Within DFT-r2SCAN, Ta10Mo2Ni7 (space group Cmmm, #65) is found to have a calculated density of 14.20 g cm⁻³, a cohesive energy (E_coh) of 6.71 eV atom⁻¹ and a total density of states (TDOS) at EF of 0.87 per eV per atom.

CsCdAs (space group P-6m2, #187) was studied in HSEsol, where its net magnetic moment μ equals 0.00 μ_B/atom.

sodium bifluoride (NaHF2) (space group P6_3/mmc, #194) was studied in rev-vdW-DF2, where its theoretical E_gap equals 5.88 eV.

AuCd4 (space group Im-3m, #229) was studied in DFT-r2SCAN, where its formation energy per atom equals -0.03 eV atom⁻¹.

Within DFT-r2SCAN, Rb3NiO3 (space group Amm2, #38) is found to have a highest magnetic moment on any atom of 1.68 μB, a spontaneous magnetization of 0.00 T and an energy gain of the FM state over the most stable alternative spin configuration of -7.4 meV per magnetic atom.

Cs2GdGaSe4 (space group Fddd, #70) was studied in r2SCAN+rVV10, where its formation energy per atom equals -1.33 eV atom⁻¹.

Within r2SCAN+U, Pb2Fe2O5 (space group I-4m2, #119) is found to have a formation energy per atom of -1.46 eV atom⁻¹.

Within DFT-r2SCAN, FeSi-type cobalt monosilicide is found to have a current spin polarization (I_maj − I_min)/(I_maj + I_min) of 0.0 %.

Within r2SCAN+rVV10, Sr2CoRuO6 (space group C2/m, #12) is found to have a calculated density of 6.06 g cm⁻³, an energy relative to the most stable decomposition products of 1 meV atom⁻¹ and a cohesive energy (E_coh) of 5.40 eV atom⁻¹.

Within AMSET in r2SCAN with spin-orbit coupling, vacancy-ordered double perovskite cesium hexabromopalladate(IV) (temperature: 300, carriers: electrons, doping: 19) is found to have an AMSET-calculated electron mobility μe at room temperature of 11 cm² V⁻¹ s⁻¹, an AMSET thermopower at n = 10¹⁹ cm⁻³ and T = 300 K of -327 μV K⁻¹ and an n-type PF_max at room temperature calculated with AMSET of 12.3 μW/(cm K²).

TlSmS2 (space group R-3m, #166) was studied in vdW-DF-cx, where its formation energy per atom equals -1.52 eV atom⁻¹.

K4PbO4 (space group Cmcm, #63) was studied in DFT-r2SCAN, where its calculated density equals 3.76 g cm⁻³, its energy relative to the most stable decomposition products equals 61 meV atom⁻¹ and its cohesive energy (E_coh) equals 3.30 eV atom⁻¹.

Within DFT-r2SCAN, LiScAgSi2 (space group I-4m2, #119) is found to have a formation energy per atom of -0.41 eV atom⁻¹.

RbS (space group P-62m, #189) was studied in r2SCAN+rVV10, where its calculated density equals 2.88 g cm⁻³, its energy relative to the most stable decomposition products equals -33 meV atom⁻¹ and its cohesive energy (E_coh) equals 3.06 eV atom⁻¹. In experiments on RbS (phase not stated), the density is 2.79 g/cm³.

Within DFT-PBE, Rb2AlCrO4 (space group C2) is found to have a volume of 16.5 A^3/atom.

Fe8Rh3Al (space group Imm2, #44) was studied in DFT-r2SCAN, where its volume equals 12.6 A^3/atom.

Within r2SCAN+rVV10, NbVI6 (space group P2/m) is found to have a theoretical E_gap of 0.00 eV.

Cs2(N3)Br (space group P4/mmm) was studied in r2SCAN+rVV10, where its net magnetic moment μ equals 0.00 μ_B/atom.

Within DFT-r2SCAN, Fe5Si3 (space group Cmcm, #63) is found to have a volume of 11.4 A^3/atom. In the lab, Fe5Si3 (P63/mcm) shows a volume of 11.58 Å³/atom (diffraction).

OsTcO4 (space group P2_1, #4) was studied in DFT-r2SCAN, where its net magnetic moment μ equals 0.00 μ_B/atom.

Within DFT-r2SCAN, LuRuO3 (space group Pnma, #62) is found to have a calculated density of 9.70 g cm⁻³ and a cohesive energy (E_coh) of 6.23 eV atom⁻¹.

Cs2ZrSe3 (space group Cmcm, #63) was studied in DFT-r2SCAN, where its volume equals 38.0 A^3/atom.

Within HSEsol, ordered Al2Te0.5S2.5 (space group Imm2, #44) is found to have a volume of 24.2 A^3/atom.

Within DFT-PBE, barium trisulfide (BaS3) (space group P-42_1m, #113) is found to have a theoretical E_gap of 1.41 eV. Measurements on BaS3 (P-421m) find a band gap of 2.6 eV (film, 295 K, optical transmission).

YbBeSn (space group P63mc) was studied in DFT-r2SCAN, where its calculated density equals 8.09 g cm⁻³, its cohesive energy (E_coh) equals 3.43 eV atom⁻¹ and its total density of states (TDOS) at EF equals 0.30 per eV per atom.

LaNi2PtB (space group Imma) was studied in DFT-r2SCAN, where its volume equals 15.7 A^3/atom.

BaFe2As2 (space group I4/mmm) was studied in r2SCAN linear response, mean field, where its mean-field T_N from linear-response exchange constants equals 438 K.

Within r2SCAN+rVV10, ordered Ge0.5Si0.5S2 (space group I222, #23) is found to have a calculated density of 2.53 g cm⁻³, an energy relative to the most stable decomposition products of 29 meV atom⁻¹ and a cohesive energy (E_coh) of 4.08 eV atom⁻¹.

Tl2Ba2Se3 (space group R-3m, #166) was studied in r2SCAN+rVV10, where its B0 equals 27 GPa.

Within G0W0@r2SCAN, before the exciton, β-lutetium borate is found to have a theoretical G0W0 band gap without excitonic effects of 8.01 eV.

Within DFT-r2SCAN, TmFe2O4 (space group R-3m, #166) (remark: 4f moments left out; the magnetic order is undecided) is found to have a net magnetic moment μ of 0.00 μ_B/atom.

Within DFT-r2SCAN, Gd2CI (space group P63/mmc) is found to have a formation energy per atom of -0.90 eV atom⁻¹.